formula, space group, case, method, remark, result, observed
Pt2TiS3Se3, Cm, -, rVV10, -, calculated widest band gap in the vicinity of the Fermi level 0.402 eV; calculated E_LUMO − E_HOMO 0.402 eV, -
CuLi6B4O10, P1, "neutral V_O defect (site 8 of 10), 42-atom host supercell, chemical potentials taken from the elemental phases", DFT (r2SCAN), doubtful, defect formation enthalpy ΔH_f 6.17 eV, -
Hf4InC2As, P-6m2, "(11-20) surface, 8.3 Å film", DFT (r2SCAN), -, ⟨d_NN⟩ 2.363 Å; vertical distance between the film's topmost and bottommost nuclei 7.646 Å; min. internuclear distance 2.133 Å, -
Ni3PdTi8, P4/mmm, -, DFT-PBEsol, -, electronic density of states near the Fermi level (within about 0.4 eV) 0.847 states/eV per atom, -
Ba2ThAg2Se5, C2/m, "(100) surface, 6.3 Å film", vdW-DF2, -, valence band maximum below the vacuum level 4.13 eV, -
Na10KCsAs4, C2/m, -, MACE-MPA-0 (machine-learned potential), -, mean atomic volume 32.5 Å³/atom, -
Ag2CaLi2As2(10-11) surface, R-3m, film 11.2 angstroms in thickness, HISS, -, valence band maximum below the vacuum level 3.85 eV, -
HgCd3S2Te2(11-20) surface, P3m1, film 8.7 angstroms in thickness, DFT-PBEsol, -, calculated smallest direct gap 1.343 eV, -
Cr2WV, P4/mmm, -, hybrid DFT (HSE06), -, electronic density of states near the Fermi level (within about 0.4 eV) 0.495 states/eV per atom, -
Zr4CN3, P-3m1, -, DFT-PBEsol, -, enthalpy of formation -1.60 eV atom⁻¹, -
PtRh2(110) surface, I4/mmm, film 9.5 angstroms in thickness, DFT (r2SCAN), -, ⟨d_NN⟩ 2.638 Å; vertical distance between the film's topmost and bottommost nuclei 7.590 Å; min. internuclear distance 2.601 Å, -
TiCl2, -, 2D form, HISS, -, calculated widest band gap in the vicinity of the Fermi level 1.499 eV; calculated E_LUMO − E_HOMO 1.499 eV, -
Zr2TiNbN4, P4mm, "neutral N vacancy (next to 1 Ti and 5 Zr), 32-atom cell, from the pure elements", rMS-RPBEl, doubtful: it includes the strain energy of another functional's geometry, defect formation enthalpy ΔH_f 2.83 eV, -
Fe7Ti, Im-3m, "neutral V_Fe defect (next to 6 Fe and 2 Ti), 32-atom host supercell, Ti-rich regime", DFT (r2SCAN), doubtful, defect formation enthalpy ΔH_f 1.64 eV, -
InAlGaScN4, Pm, "Cd_Sc defect, 1/4 substitution", MS-PBEl, -, calculated widest band gap in the vicinity of the Fermi level 1.269 eV; calculated E_LUMO − E_HOMO 0.299 eV, -
SnClBr, Pnma, "neutral V_Br defect, 24-atom host supercell, chemical potentials taken from the elemental phases", hybrid DFT (HSE06), doubtful: it includes the strain energy of another functional's geometry, defect formation enthalpy ΔH_f 2.69 eV, -
ZnHg2SeTe2(010) surface, Cm, film 4.4 angstroms in thickness, DFT-PBEsol, -, electron affinity χ 3.71 eV, -
CrMo3W4C8, Amm2, "neutral V_Mo defect (site 3 of 3), 32-atom host supercell", DFT (r2SCAN), -, electronic density of states near the Fermi level (within about 0.4 eV) 0.285 states/eV per atom, -
Rh7Nb3(100) surface, C2/m, film 20.6 angstroms in thickness, OFR2, -, workfunction 4.00 eV, -
Na5HCl4, I4/mmm, "(100) surface, 7.8 Å film", hybrid DFT (HSE06), -, calculated smallest direct gap 4.809 eV, -
VCuK2S4(100) surface, Fddd, film 5.3 angstroms in thickness, DFT (r2SCAN), -, maximum site-projected spin moment 1.744 Bohr magnetons, -
Lu2SiO5, P21/c, "Se_O defect (site 2 of 5), 1/20 substitution", DD-r2SCANH, -, calculated widest band gap in the vicinity of the Fermi level 6.540 eV; calculated E_LUMO − E_HOMO 6.540 eV, undoped Lu2SiO5 (C2/c): optical gap = 6.6 eV (8 K)
InRh8(110) surface, I4/mmm, film 11.5 angstroms in thickness, DFT (r2SCAN), -, surface formation energy 2.50 J/m2, -
Sn3Mg6Ba2(10-10) surface, P-62m, film 7.6 angstroms in thickness, DFT (r2SCAN), -, surface formation energy 0.60 J/m2, -